First-principles data

compound, space group, case, theory, mean atomic volume [Å³ per atom], lab value
monoclinic Hf2S2SnTe6Ti, P2/m, -, r2SCAN+rVV10, 29.2, -
orthorhombic Nb11W, Immm, +0.75% uniaxial strain along [010], PET-MAD-S 1.6 (machine-learned potential), 18.0, -
chalcopyrite As2SiZn, I-42d, -3.6% biaxial strain in the (110) plane, r²SCAN, 20.4, -
orthorhombic AgAuCl5Cs2F, Fmm2, -, GGA-PBEsol, 27.1, -
rhombohedral GaS, R-3m, +2% biaxial strain in the (10-10) plane, rev-vdW-DF2, 22.6, unstrained GaS (P63/mmc): volume = 21.57 Å³/atom (diffraction)
TlSe-type In0.5Ga0.5Se, -, -, r2SCAN+D3(BJ), 25.3, -
Ni3Se4, Fd-3m, +1.5% biaxial strain in the (001) plane, GGA-PBEsol, 17.2, unstrained Ni3Se4 (C2/m): volume = 16.79 Å³/atom (diffraction)
triclinic C12H8N2O4, P-1, -, HSE06+D3(BJ), 9.5, "volume = 9.78 Å³/atom (298 K, diffraction)"
LaPd6As, P4/mmm, -, MACE-MPA-0 (machine-learned potential), 17.3, -
Ba2ScBiO6, Fm-3m, -, LDA, 14.4, -
tetragonal As2Ba5OSe, P4/mmm, -, HSE06, 34.5, -
Y5LiIn4, P4/mmm, +1.6% uniaxial strain along [100], GGA-PBEsol, 25.2, -